DFT results

Within PET-OMAD-S (machine-learned potential), Ta3WSe6 (R3) is found to have an incompressibility of 126 GPa.

Within DFT (r2SCAN), trigonal ordered AlP<sub>0.5</sub>As<sub>0.25</sub>Sb<sub>0.25</sub> (P3m1) is found to have an incompressibility of 75 GPa.

YIn3N4 (Pm-3m) was studied in DFT (LDA), where its incompressibility equals 183 GPa.

Within DFT-PBEsol, YAgSe2 (P-421m) is found to have an incompressibility of 58 GPa.

trigonal Sr<sub>2</sub>In<sub>6</sub>Pb (P-3m1) was studied in MACE-MPA-0 (machine-learned potential), where its incompressibility equals 29 GPa.

MgNiPtIn (P4/mmm) was studied in SevenNet-0 (machine-learned potential), where its incompressibility equals 127 GPa.

Within PET-OMat-S (machine-learned potential), triclinic Pt<sub>7</sub>Co<sub>4</sub> (P-1) is found to have an incompressibility of 200 GPa.

orthorhombic SiTe (silicon monotelluride) (Cmc2<sub>1</sub>) (started as Cmc21) was studied in rev-vdW-DF2, where its incompressibility equals 28 GPa.

Within SevenNet-l3i5+D3(BJ) (machine-learned potential), monoclinic CdAl<sub>2</sub>O<sub>4</sub> (cadmium aluminate) (P2<sub>1</sub>/m) is found to have an incompressibility of 134 GPa.

Within PET-OMat-S (machine-learned potential), trigonal AcRuCoO<sub>6</sub> (P-31m) is found to have an incompressibility of 106 GPa.

Within SevenNet-l3i5 (machine-learned potential), Mn4FePt3 (Pmmm) (remark: doubtful: it relaxed to a cell whose proportions differ from the given one's by over 8%) is found to have an incompressibility of 174 GPa.

Within SevenNet-0 (machine-learned potential), hexagonal AuCu<sub>2</sub>Sn<sub>3</sub> (P6<sub>3</sub>/mmc) is found to have an incompressibility of 77 GPa.

Ca3Al3Si2TaO14 (P321) was studied in MACE-MPA-0 (machine-learned potential), where its incompressibility equals 101 GPa.

Within PET-OMat-S (machine-learned potential), orthorhombic Zr<sub>3</sub>Ta<sub>3</sub>Si<sub>4</sub> (Amm2) is found to have an incompressibility of 170 GPa.

Within DFT (r2SCAN), rhombohedral ordered SnS<sub>0.25</sub>Te<sub>0.75</sub> (R3m) is found to have an incompressibility of 18 GPa.

tetragonal Sc<sub>2</sub>Cu<sub>9</sub>Ga (P4/mmm) was studied in DFT (r2SCAN), where its incompressibility equals 124 GPa.

Within SevenNet-0+D3(BJ) (machine-learned potential), Hf2PdS6 (P-1) (remark: doubtful: it relaxed to a cell whose proportions differ from the given one's by over 8%) is found to have an incompressibility of 54 GPa.

Within MACE-MPA-0 (machine-learned potential), scheelite ErAsO<sub>4</sub> is found to have an incompressibility of 145 GPa.

Ca2LaPt2PdGe3 (Amm2) (on the lattice of Ca2LaPt2PdSn3) was studied in DFT (r2SCAN), where its incompressibility equals 6 GPa.

cubic Y<sub>6</sub>Al<sub>2</sub>O (Fm-3m) was studied in MACE-MPA-0 (machine-learned potential), where its incompressibility equals 61 GPa.

orthorhombic Hf<sub>3</sub>Ga<sub>3</sub>Al<sub>2</sub> (Pmmm) was studied in PET-OMAD-S (machine-learned potential), where its incompressibility equals 105 GPa.

CsCl-type NiHf was studied in DFT-PBEsol, where its incompressibility equals 166 GPa.

orthorhombic Fe<sub>2</sub>B<sub>3</sub> (Cmcm) was studied in DFT-PBEsol, where its incompressibility equals 288 GPa.

tetragonal Sr<sub>5</sub>Bi<sub>2</sub>OSe (P4/mmm) was studied in MACE-MPA-0 (machine-learned potential), where its incompressibility equals 38 GPa.

rhombohedral InScO<sub>3</sub> (R3m) was studied in DFT-PBEsol, where its incompressibility equals 165 GPa.

cubic Pd<sub>3</sub>Si (Pm-3m) was studied in rev-vdW-DF2, where its incompressibility equals 190 GPa.

Al7P3As3Sb (Imm2) was studied in PET-OMAD-S (machine-learned potential), where its incompressibility equals 71 GPa.

orthorhombic Ga<sub>2</sub>AlN<sub>2</sub>P (Imm2) was studied in MACE-MPA-0 (machine-learned potential), where its incompressibility equals 108 GPa.

Cu3In2 (P-3m1) was studied in MACE-MPA-0 (machine-learned potential), where its incompressibility equals 80 GPa.

Within DFT (r2SCAN), trigonal ordered Mg<sub>0.25</sub>Cd<sub>0.5</sub>Hg<sub>0.25</sub>Te (P3m1) is found to have an incompressibility of 40 GPa.

MgTe (R-3m) was studied in r2SCAN+D3(BJ), where its incompressibility equals 21 GPa.

Within r2SCAN+D3(BJ), α-oxygen (started as C2/c) is found to have an incompressibility of 4 GPa. Measurements on it find a bulk modulus of 3.6 GPa (at 8 K, from the isothermal compressibility).